Benchmark for GdFe2B2 (I4/mmm)

Lattice constant a
- calculated, DFT (PBEsol): 3.579 Å
- lab: 3.558 Å (CeAl2Ga2 type)

Lattice constant c
- calculated, DFT (PBEsol): 9.411 Å
- lab: 9.507 Å